HSE06 hybrid DFT run on CrMo4 (R-3m) finished: theoretical band gap E_g = 0.00 eV
PET-OMAD-S (machine-learned potential) run on SiO2 (Ama2) finished: atomic volume = 15.4 Å3/atom; vs measured: SiO2 (P3121): volume = 12.62 Å³/atom (diffraction)
DFT (PBEsol) run on NbCuO3 (R-3) (remark: doubtful) finished: static ε_r = 29.7
HSE06 hybrid DFT run on BaHgSn (P-6m2) finished: K_0 = 35 GPa
HSE06 hybrid DFT run on CuPdSrGe2 (I-4m2), pressure: 8 GPa finished: lowest Γ-point phonon frequency excluding acoustic modes (imaginary reported as negative) = 58.59 cm-1
sX-LDA run on ordered FeSi0.75Ge0.25 (Im-3m) (remark: doubtful) finished: DOS near E_F (about ±0.4 eV) = 0.102 states/eV per atom
DFT-LDA run on 1T-SnSe2 (P-3m1), +1.12% shear strain between [11-20] and [0001] finished: theoretical lowest direct band-gap energy E_dir = 0.677 eV; vs measured: unstrained SnSe2 (CdI2 type, P-3m1): smallest direct gap = 1.62 eV (single crystal, 300 K, forbidden direct transitions, optical absorption edge)
DFT-LDA run on ordered Sn0.5Ge0.5 (Imm2) (remark: without LO-TO splitting) finished: highest phonon wavenumber at q = 0 (without LO–TO splitting) = 253 cm-1
DFT (PBEsol) run on Ge3SiO8 (Cmmm) finished: atomic volume = 9.0 Å3/atom
r2SCAN meta-GGA run on WMgO4 (Cmcm) finished: atomic volume = 13.2 Å3/atom; vs measured: WMgO4 (P2/c): volume = 10.98 Å³/atom (diffraction)
HISS run on Zn2Pb2MgSe5 (I-4m2) finished: lowest Γ-point phonon frequency excluding acoustic modes (imaginary reported as negative) = -40.78 cm-1
HSE06 hybrid DFT run on Sc3Ge (Pm-3m) finished: DOS near E_F (about ±0.2 eV) = 1.659 states/eV per atom, average electron speed at the Fermi level = 2.609 10⁵ m/s
SevenNet-0 (machine-learned potential) run on K3CsH4S4 (R3m) finished: atomic volume = 26.3 Å3/atom
TASK run on Sc2AsN (P4/mmm) finished: DOS near E_F (about ±0.2 eV) = 0.041 states/eV per atom
DFT (PBEsol) run on Ga2S2Te (I41md), -1.5% uniaxial deformation along [100] finished: strain energy = 0.958 meV per atom, uniaxial stress (+ tensile, − compressive) = -0.813 GPa
PET-OMAD-S (machine-learned potential) run on rhombohedral Ni3C, +1% (10-10) biaxial strain finished: strain energy = 1.528 meV per atom, average in-plane stress (σ_xx + σ_yy)/2 (tensile > 0) = 2.617 GPa
CHGNet 0.3.0 (machine-learned potential) run on bct Si (I4/mmm), -0.75% uniaxial deformation along [001] finished: strain energy = 0.232 meV per atom, uniaxial stress (+ tensile, − compressive) = -0.444 GPa
r2SCAN50 run on Cd4Zn2SeTe5 (P3m1), +1.5% (0001) biaxial strain finished: theoretical band gap E_g = 3.64 eV
DFT-LDA run on Ti3Zn2Ge (P4/mmm) finished: atomic volume = 14.4 Å3/atom
DFT (PBEsol) run on CoIrMoW (Pmmm) (remark: without LO-TO splitting) finished: highest phonon wavenumber at q = 0 (without LO–TO splitting) = 231 cm-1
r2SCAN meta-GGA run on Ga2NSb (Pmc21), +2.4% uniaxial strain along [100] (remark: without LO-TO splitting) finished: highest phonon wavenumber at q = 0 (without LO–TO splitting) = 568 cm-1
MS0 run on Pb4S2SeTe (Cm) (remark: doubtful: it includes the strain energy of another functional's geometry) finished: heat of formation = -0.44 eV atom⁻¹
DFT (PBEsol) run on MgCaSbH (P4/nmm) finished: arithmetic mean of the Voigt and Reuss shear moduli = 28.68 GPa, isotropic Young's modulus in the Voigt–Reuss–Hill (VRH) scheme = 70.27 GPa, c11 = 92.25 GPa, c12 = 18.21 GPa, c13 = 25.01 GPa, c33 = 65.39 GPa
DFT-LDA run on Sn2Cu2ZrY (P-6m2) finished: atomic volume = 19.2 Å3/atom